hexagonal strontium oxide [#194] (-1% (11-20) biaxial strain) was studied in r²SCAN, where its volume equals 16.8 Å³ per atom. Experiment gives unstrained SrO (Fm-3m) a volume of 17.01 Å³/atom (diffraction).
cubic MoPt3 [#221] (+0.75% (001) biaxial strain) was studied in HSE, where its density of states within about 0.2 eV of the Fermi level equals 0.546 states/eV per atom, its spin polarisation near the Fermi level equals 72.96 %, its largest spin moment on one atom equals 1.913 μB, its energy relative to the unstrained cell equals 1.635 meV/atom and its mean in-plane stress, positive in tension equals 2.257 GPa.
orthorhombic MnBAsO [#26] (pressure: 6 GPa) was studied in PBEsol+DMFT, where its largest lasting moment of a d shell in the paramagnet equals 3.799 μB and its largest instantaneous moment of a d shell equals 3.926 μB.
C10H10FeN4O10 [P-1] (at 1.5 GPa) was studied in HSE, where its largest spin moment on one atom equals 3.598 μB.
monoclinic CaInI3 [#11] was studied in HSE (remark: doubtful: it includes the strain energy of another functional's geometry), where its energy relative to the R3m structure equals -37.80 meV/atom.
monoclinic SnGe4Te5 [#8] (-2% [100] uniaxial strain) was studied in CHGNet 0.3.0 (machine-learned potential) (remark: doubtful), where its energy relative to the unstrained cell equals 0.379 meV/atom and its uniaxial stress, positive in tension equals -0.223 GPa.
orthorhombic GeH3BrClF [#62] was studied in LDA, where its hole mass (harmonic mean over directions) equals 2.882 m_e.
Within HSE, orthorhombic Al3N2P [#36] is found to have a density of 2.994 g/cm³, a mean distance to the nearest neighbour of 1.979 Å, a lattice constant a of 10.12 Å, a lattice constant b of 5.753 Å, a lattice constant c of 5.332 Å and a mean distance from the Al site to its first shell of neighbours of 1.914 Å.
cubic NaSrHfNbO6 [#216] (+1% (001) biaxial strain) was studied in r²SCAN (remark: doubtful), where its hole mass (harmonic mean over directions) equals 1.476 m_e.
Within AM05, monoclinic Y6As2SbBi3 [#12] (-1.5% [100] uniaxial strain) is found to have a density of states within about 0.4 eV of the Fermi level of 0.176 states/eV per atom.
Within GGA-PBEsol, cubic RbKCdTe [#216] (remark: without LO-TO splitting) is found to have a highest zone-center phonon of 103 cm⁻¹.
Within r²SCAN, Ca2V3O8 [C2/m] (-1.5% biaxial strain in the (001) plane) is found to have a largest spin moment on one atom of 0.876 μB, an energy relative to the unstrained cell of 13.00 meV/atom and a mean in-plane stress, positive in tension of -2.822 GPa.
Within SevenNet-l3i5+D3(BJ) (machine-learned potential), triclinic C20H10Br8O4 [#2] (remark: doubtful: it relaxed to a cell whose proportions differ from the given one's by over 8%) is found to have a lowest optical phonon at the zone centre (negative if imaginary) of 14.03 cm⁻¹.
Within LDA, monoclinic Hf3ZrO8 [#9] (remark: doubtful: it includes the strain energy of another functional's geometry) is found to have a formation energy of -3.98 eV per atom.
Within HSE, Cs2Lu2Bi2S [I4/mmm] (+1.6% uniaxial strain along [100]) is found to have a density of states within about 0.2 eV of the Fermi level of 0.195 states/eV per atom.
Within HSE, monoclinic Cs2Rb2TeSe [#15] (ordered variant in Imma) is found to have a calculated band gap of 2.65 eV.
Within HLE16, orthorhombic MgGa2Te4 [#39] (remark: doubtful) is found to have an electron effective mass of 0.30 electron masses.
Within HSE, H8Ni3P2O12 [P21/c] (remark: without LO-TO splitting) is found to have a highest zone-center phonon of 3371 cm⁻¹.
Within LDA, tetragonal CoPdAs [#129] is found to have a formation energy of -0.42 eV per atom.
tetragonal TiRh4Zn2Ge [#123] was studied in PBEsol+DMFT, where its calculated band gap equals 0.00 eV.
Ga5N4P [I-4m2] (+0.5% biaxial strain in the (001) plane) was studied in r²SCAN, where its lattice constant a equals 3.351 Å, its lattice constant c equals 23.11 Å, its density equals 5.573 g/cm³, its mean distance to the nearest neighbour equals 2.013 Å, its shortest distance from P to its first shell of neighbours equals 2.255 Å and its longest distance from P to its first shell of neighbours equals 2.255 Å.
cubic Ca2YSbO6 [#225] was studied in GGA-PBEsol, where its volume equals 13.9 Å³ per atom.
hexagonal Ti4Al3 [#191] was studied in HSE, where its lowest optical phonon at the zone centre (negative if imaginary) equals 154.9 cm⁻¹.
tetragonal Ta2Ag9Ni [#139] (ordered, space group I4/mmm, 67% unlike pairs) was studied in MACE-MPA-0 (machine-learned potential), where its volume equals 17.5 Å³ per atom.